Calculated properties

We ran mBJ on GaAlNSb [Cc] (remark: doubtful) and found that its harmonic mean of the directional hole effective masses is 1.639 m₀. When tetragonal Be2SnSiAs4 [I-4, tetragonal] is calculated with r²SCAN (remark: without LO-TO splitting), the highest-frequency Γ mode without LO–TO splitting is 547 cm^-1. We ran WC on AlN [F-43m] and found that its calculated minimum direct energy gap is 4.141 eV. Experiment gives AlN (F-43m) a smallest direct gap of 5.93 eV (film, spectroscopic ellipsometry). When monoclinic Ga4Ge4Te3S [Pm, monoclinic] is calculated with r2SCAN+rVV10, the E_form is -0.33 eV/atom. When orthorhombic In5N2P2As [Imm2, orthorhombic] is calculated with GGA-PBEsol (remark: without LO-TO splitting), the highest-frequency Γ mode without LO–TO splitting is 473 cm^-1. We ran WC on ZrTe [P-6m2] and found that its frequency of the lowest Γ-point optical mode (negative values denote imaginary frequencies) is 200.7 cm^-1. We ran HSE on monoclinic La2CrMoO8 [C2, monoclinic] (remark: doubtful) and found that its average volume per atom is 13.6 Å³ per atom. When rhombohedral NaAuF6 [R-3, rhombohedral] is calculated with vdW-DF-C09, the elastic stiffness coefficient c13 is 21.55 GPa, the elastic stiffness coefficient c33 is 82.20 GPa, the elastic stiffness coefficient c44 is 18.12 GPa, the Poisson's ratio (Voigt–Reuss–Hill average) is 0.283, the vL (polycrystal) is 3.145 km s⁻¹ and the transverse sound velocity vt of the polycrystalline aggregate is 1.729 km s⁻¹. We ran SevenNet-l3i5 (machine-learned potential) on orthorhombic Nb5Cr [Cmmm, orthorhombic] and found that its average volume per atom is 17.5 Å³ per atom. We ran PBEsol on HSE06 bands + SOC on rhombohedral GaAlPAs [R3m, rhombohedral] and found that its 300 K electron mobility averaged over x, y and z is 386.1 cm2/V·s, its basal-plane electron mobility at room temperature is 332.9 cm2/V·s, its mobility of electrons parallel to the c axis at room temperature is 492.5 cm2/V·s, its μe along the stress axis at room temperature is 492.5 cm2/V·s, its mean electron mobility transverse to the applied stress at room temperature is 332.9 cm2/V·s and its directionally averaged hole mobility at room temperature is 230.5 cm2/V·s. We ran GGA-PBEsol on orthorhombic Rb4HICl2 [Cmmm, orthorhombic] (remark: doubtful) and found that its CBM effective mass is 0.82 m₀. When orthorhombic AgPtCuAl [Pmmm, orthorhombic] is calculated with r²SCAN, the average volume per atom is 14.4 Å³ per atom.